[PBEsol] MoGaOF2 (P4/mmm) (remark: doubtful): largest on-site spin moment = 0.307 μ_B
[r²SCAN] CoPt6Ni5 (Cmmm) (remark: doubtful: it includes the strain energy of another functional's geometry): heat of formation = -0.13 eV atom⁻¹
[r²SCAN] In3Sb2As (I4/mmm), +0.8% uniaxial strain along [110]: mean atomic volume = 26.7 Å^3/atom
[PBEsol] CdGd3O (R-3m): elastic stiffness coefficient c33 = 138.6 GPa, elastic stiffness coefficient c44 = 51.36 GPa, max. Γ phonon freq. (computed cell) = 385.6 cm^-1, largest on-site spin moment = 6.947 μ_B, ν (Hill average) = 0.251, aggregate compressional wave velocity V_P = 3.960 km/s
[vdW-DF-cx] Zr4Cu (C2/m), in the Zr4Ag lattice: density of electronic states g(E) within roughly 0.2 eV on either side of the Fermi level = 1.174 states/eV per atom
[PBEsol] Cd3SnTe3S (Cm): hole effective mass (harmonic mean over directions) = 0.365 mₑ
[MS-B86bl] MgRh2CoC (P4/mmm): mean atomic volume = 12.4 Å^3/atom
[HSE06] In2Ga3P3Sb2 (R3m): theoretical E_g = 0.00 eV
[PBEsol] HfAg8 (I4/mmm): density of electronic states g(E) within roughly 0.2 eV on either side of the Fermi level = 0.551 states/eV per atom
[PBEsol] MoPd3Si5 (P3m1): mean atomic volume = 15.9 Å^3/atom
[r²SCAN] FeNi3 (I4/mmm) (remark: not the ground state; doubtful): mean atomic volume = 10.8 Å^3/atom [expt.: FeNi3 (Pm-3m): volume 11.14 Å³/atom (diffraction)]
[r2SCAN+D3(BJ)-ATM] carbon disulphide (Pnma), P = 1 GPa: mean atomic volume = 23.5 Å^3/atom
[LAK] Y4HfZr3O14 (R-3m) (remark: doubtful: it includes the strain energy of another functional's geometry): heat of formation = -3.89 eV atom⁻¹
[AM05] Zn8SSe2Te5 (Pmm2): CBM effective mass = 0.10 mₑ
[LDA] NaFeAlH6 (P312), -0.75% (0001) biaxial strain: theoretical lowest direct bandgap = 0.990 eV
[rVV10] C8H14O4 (P1), -0.5% biaxial strain in the (010) plane (remark: doubtful: the cell may not be fully relaxed): hole effective mass (harmonic mean over directions) = 4.558 mₑ
[r²SCAN] ZrNi2Al5 (I4/mmm): heat of formation = -0.64 eV atom⁻¹
[PBEsol] manganese(II) selenide (P6_3/mmc) (remark: not the ground state): density = 6.424 g cm⁻³, avg. NN distance r_NN = 2.590 Å, lattice parameter along the a axis = 3.759 Å, c-axis length = 5.658 Å, mean bond length between the Mn site and its 6 nearest neighbours = 2.590 Å [expt.: MnSe (α, NaCl type, Fm-3m): density 5.47 g/cm³ (X-ray lattice constant)]
[r2SCAN+rVV10] RhSBr (P3m1): G_Hill = 21.00 GPa, aggregate Young's modulus Y (VRH) = 53.78 GPa, elastic stiffness coefficient c11 = 135.5 GPa, elastic stiffness coefficient c12 = 36.86 GPa, elastic stiffness coefficient c13 = 19.75 GPa
[r²SCAN] HfScCu2Si2 (P2_1/m): density of electronic states g(E) within roughly 0.4 eV on either side of the Fermi level = 0.411 states/eV per atom
[PBEsol] CsPH (C2/m): bulk modulus = 12 GPa
[HSE06] CrVO4-type gallium orthophosphate: theoretical lowest direct bandgap = 5.567 eV [expt.: GaPO4 (P3121): band gap 7.1 eV]
[PET-OMat-S (machine-learned potential)] Sr2RhPt3Si4 (P-4m2): G_Hill = 39.21 GPa, aggregate Young's modulus Y (VRH) = 105.5 GPa, elastic stiffness coefficient c11 = 164.5 GPa, elastic stiffness coefficient c12 = 73.22 GPa, elastic stiffness coefficient c13 = 98.30 GPa, elastic stiffness coefficient c33 = 157.1 GPa
[PBEsol] PbSnZnTe3 (I4mm): density of electronic states g(E) within roughly 0.2 eV on either side of the Fermi level = 0.185 states/eV per atom
[HSE12s] C10O10Mn2 (C2/c), in the C10O10Tc2 lattice: theoretical lowest direct bandgap = 3.761 eV
[LAK] LuScO3 (R3m): mean atomic volume = 13.5 Å^3/atom
[r²SCAN] PdAu3Ga6 (P3m1), P = 16 GPa: density of electronic states g(E) within roughly 0.2 eV on either side of the Fermi level = 0.256 states/eV per atom
[DD-r2SCANH] wurtzite zinc telluride (P6_3mc): theoretical lowest direct bandgap = 2.387 eV [expt.: ZnTe (P63mc): band gap 2.3 eV (nanostructure, micro-photoluminescence of single nanowires at room temperature)]
[HSE06] NiSeTe (P2_13): theoretical E_g = 0.00 eV
[LDA] Hg4ZnSe2Te3 (R3m): theoretical E_g = 0.00 eV
[N12] Ba2ZnAl (Imm2), -2.25% (100) biaxial strain, out-of-plane dimension fixed: mean in-plane normal stress in the tension-positive convention = -1.945 GPa
[HSE06+D3] Al6Se5S (P3m1), +1.5% biaxial strain in the (0001) plane: CBM effective mass = 0.48 mₑ